Q: What does r²SCAN+rVV10 give for SnS (P3m1, No. 156) ((0001) biaxial strain, ε = +1.5%)?
A: The average volume per atom is 28.0 A^3/atom.
Measurements on unstrained SnS (Pnma) find a volume of 24.19 Å³/atom (diffraction).

Task: estimate the DFT-r2SCAN result for CdAg2SiS4 (Pmn21, No. 31) ((010) biaxial strain, ε = -2.4%).
Answer: distance from silicon to the furthest atom in its first coordination sphere 2.137 Å and (010) out-of-plane strain 2.946 %

Q: What does DFT-HSE06 give for CuRu3 (Pmmm, No. 47)?
A: The electronic density of states near the Fermi level (within about 0.2 eV) is 0.744 states/eV per atom and the mean Fermi velocity ⟨v_F⟩ is 4.921 10⁵ m/s.

Task: estimate the DFT-PBEsol result for SnPb2Se3 (P-3m1) (remark: without LO-TO splitting).
Answer: top zone-centre optical mode 154 cm-1

Task: estimate the Stillinger-Weber (force field) result for wurtzite ZnSe (P63mc).
Answer: average volume per atom 22.8 A^3/atom
As measured, it has a volume of 22.39 Å³/atom (diffraction).

Task: estimate the DFT-r2SCAN result for Sc3InN4 (Pmmm) (remark: without LO-TO splitting).
Answer: top zone-centre optical mode 607 cm-1

Task: estimate the DFT-PBEsol result for Mn2FeAl3 (P4/mmm).
Answer: transverse acoustic velocity v_T in polycrystalline form 4.155 km/s and θ_D^el 597.7 K

Task: estimate the WC result for Tl2ZnSiP4 (I-42m, No. 121).
Answer: minimum optical phonon frequency ω_min at the Γ point (imaginary modes negative) 52.82 cm-1